Crystal, Space group, Case, Method, Remark, Result, measured
Ag2SeO4 (001), "Fddd, orthorhombic", film thickness 6.3 Å, HISS, -, calculated direct band gap 4.042 eV, -
Mg2BaAs2 (100), "I4/mmm, tetragonal", film thickness 8.6 Å, DFT (r2SCAN), -, calculated direct band gap 0.828 eV, -
MgCN2 (110), "I-42d, tetragonal", film thickness 6.3 Å, HISS, -, calculated direct band gap 6.290 eV, -
BaSiF6, "Fm-3m, cubic", -, HISS+SOC, -, calculated direct band gap 10.13 eV, -
CsBiSTe, R3m, -, hybrid DFT (HSE06), -, calculated direct band gap 2.014 eV, -
LiGeBiTe3 (11-20), "P3m1, trigonal", film thickness 6.4 Å, vdW-DF3-opt2, -, calculated direct band gap 0.743 eV, -
InAl3As3Sb, Cm, -, hybrid DFT (HSE06), -, calculated direct band gap 1.497 eV, -
α-quartz SiO2, P3221, "(0001) surface, 9.1 Å film", DFT (PBEsol), -, calculated direct band gap 3.726 eV, "bulk SiO2 (P42/mnm): optical gap 8.75 eV (single crystal, 290 K, optical absorption threshold)"
LaSeO3F, P21/m, -, HISS, -, calculated direct band gap 6.594 eV, -
MoYN3 (001), "C2/c, monoclinic", film thickness 5.8 Å, HISS+SOC, -, calculated direct band gap 2.914 eV, -
HfLa2MgO6, "R-3, rhombohedral", -, MS2, -, calculated direct band gap 4.905 eV, -
ReMoS4, "Pm, monoclinic", -, rVV10, doubtful: the gap is so narrow that the bands may be crossed or inverted, calculated direct band gap 0.526 eV, -
ordered Ga0.2Al0.8As0.2Sb0.8 (100), "Imm2, orthorhombic", film thickness 4.3 Å, HSEsol, -, calculated direct band gap 2.092 eV, -
ordered Cd0.2Hg0.8Te, "Imm2, orthorhombic", -, hybrid DFT (HSE06), -, calculated direct band gap 0.171 eV, "Cd0.2Hg0.8Te (alloy, F-43m): band gap 0.15 eV (295 K, standard empirical value)"
tetragonal AgCsCl2 (100), -, film thickness 7.4 Å, DFT-LDA, -, calculated direct band gap 2.863 eV, -
AgBSe2, "P-1, triclinic", -, HSE06+D3, -, calculated direct band gap 1.932 eV; directionally averaged hole effective mass (harmonic mean) 0.739 m_0, -
NaLiZnTe2, P3m1, "(11-20) surface, 8.8 Å film", hybrid DFT (HSE06), -, calculated direct band gap 2.698 eV, -
In3Bi2SbTe9, "Cm, monoclinic", -, HSE06+D3, -, calculated direct band gap 0.833 eV, -
Ca2RaAs2 (11-20), "P-3m1, trigonal", film thickness 12.2 Å, hybrid DFT (HSE06), -, calculated direct band gap 1.527 eV, -
CdBaOS (11-20), "P6_3mc, hexagonal", film thickness 10.4 Å, HISS, -, calculated direct band gap 3.653 eV, -
ordered AlP0.4As0.4Sb0.2 (11-20), "R3m, rhombohedral", film thickness 4.0 Å, DFT (r2SCAN), -, calculated direct band gap 2.297 eV, -
RbSnTe2S, P-1, -, DFT (PBEsol), -, calculated direct band gap 0.757 eV, -
SnMgGe2O6, "R3, rhombohedral", "nanosheet, 1 ML", hybrid DFT (HSE06), -, calculated direct band gap 5.040 eV, -
SnGeO4, Pmmm, -, HSE03, -, calculated direct band gap 2.560 eV, -
NiAlNO, P4/nmm, "(101) surface, 9.4 Å film", DFT (PBEsol), doubtful: the gap is so narrow that the bands may be crossed or inverted, calculated direct band gap 0.387 eV, -
BiInS3, Pnma, "(001) surface, 6.5 Å film", DFT (PBEsol), -, calculated direct band gap 1.905 eV, "BiInS3 (Pnma): band gap 1.3 eV (film, 500 nm, optical absorption)"
HfSTe, "P3m1, trigonal", "nanosheet, 2L", HSE12s, -, calculated direct band gap 1.193 eV, -
ordered In0.2Al0.8P0.2Sb0.8 (100), "I-4, tetragonal", film thickness 19.2 Å, HSEsol, -, calculated direct band gap 1.146 eV, -
VN (110), "I4_1md, tetragonal", film thickness 7.5 Å, hybrid DFT (HSE06), -, calculated direct band gap 0.751 eV, -
HfSe2, R-3m, "sheet, 2 layers", LDA (VWN), -, calculated direct band gap 1.318 eV, "bulk HfSe2 (1T, P-3m1): smallest direct gap 2.02 eV (reflectivity)"
AlAgO2, "Pna2_1, orthorhombic", -, HISS+SOC, -, calculated direct band gap 3.396 eV, -
SnAg2Te3 (110), "Cmc2_1, orthorhombic", film thickness 20.2 Å, DFT (PBEsol), -, calculated direct band gap 0.304 eV, -